{"compound": "BaO6SnSrZr", "space_group": "I-4", "method": "PBE0@PBE", "theoretical band gap [eV]": 6.73}
{"compound": "ZrV2CN2", "space_group": "P3m1", "system": "(11-20) surface, 6.1 Å film", "method": "PW91", "work function [eV]": 3.24}
{"compound": "AlSiY(100) slab", "space_group": "Cmcm", "system": "6.0 Å thick film", "method": "DFT (r2SCAN)", "density of states within about 0.2 eV of the Fermi level [states/eV per atom]": 0.459}
{"compound": "BC5Li", "space_group": "Amm2", "system": "neutral B-on-C antisite (BC) (site 1 of 3), 28-atom supercell, elemental reference states", "method": "DFT (PBE)", "formation energy [eV]": 1.06}
{"compound": "Sn2SeTe", "space_group": "R-3m", "system": "neutral Se vacancy, 28-atom cell", "method": "DFT (PBEsol)", "largest spin moment on one atom [μB]": 0.004}
{"compound": "α-ZrSi", "space_group": "Pnma", "method": "DFT (PBEsol)", "lattice constant a [Å]": 6.945, "lattice constant b [Å]": 3.772, "lattice constant c [Å]": 5.279, "density [g/cm³]": 5.731, "mean distance to the nearest neighbour [Å]": 2.587, "shortest distance between two atoms [Å]": 2.458, "measured": "a = 6.993, b = 3.784, c = 5.3 Å (powder, Debye-Scherrer XRD, on the paper's own axes), density 5.65 g/cm³ (FeB type, x-ray)"}
{"compound": "LiS3Te2Y3", "space_group": "P-62m", "method": "DFT (PBE)", "highest zone-centre vibration of the computed cell [cm⁻¹]": 425.7}
{"compound": "Mg3NP(100) slab", "space_group": "Pnma", "system": "5.9 Å thick film", "method": "DFT (PBE)", "theoretical smallest direct gap [eV]": 1.373}